DFT results

UCuP<sub>2</sub> (P4/nmm, tetragonal) | SevenNet-0 (machine-learned potential) | volume: 17 Å³/atom
Cr2Cu5Ni (I4/mmm) | GGA-PBEsol | transverse speed of sound in a polycrystal: 2.683 km/s | elastic Debye temperature: 392.2 K
molybdenum(VI) oxide (P6/mmm, hexagonal) | PET-OMat-S (machine-learned potential) | volume: 11 Å³/atom; vs measured: MoO3 (Pnma): volume = 12.68 Å³/atom (293 K, diffraction)
ordered InAs<sub>0.5</sub>P<sub>0.5</sub> (P4/mmm, tetragonal), sheared by +0.75% between the [001] and [110] axes | BEEF-vdW | density of states within about 0.2 eV of the Fermi level: 0.636 states/eV per atom
La2NOCl (P3m1) | SG4 (remark: without LO-TO splitting) | top optical phonon: 508 cm-1
TaPt<sub>3</sub>Se<sub>8</sub> (C2/m, monoclinic), P = 8 GPa | r2SCAN+D3(BJ) | lattice constant a: 21.09 Å | lattice constant b: 3.622 Å | lattice constant c: 6.321 Å | density: 10.07 g/cm³ | mean distance to the nearest neighbour: 2.500 Å | shortest distance from Se to its first shell of neighbours: 2.465 Å
Ag<sub>2</sub>CuAu<sub>3</sub> (P3m1, trigonal) | PET-MAD-S 1.6 (machine-learned potential) | bulk modulus: 118 GPa
URu3B2 (P6/mmm) | PET-OMat-S (machine-learned potential) | volume: 13 Å³/atom; vs measured: volume = 12.81 Å³/atom (diffraction)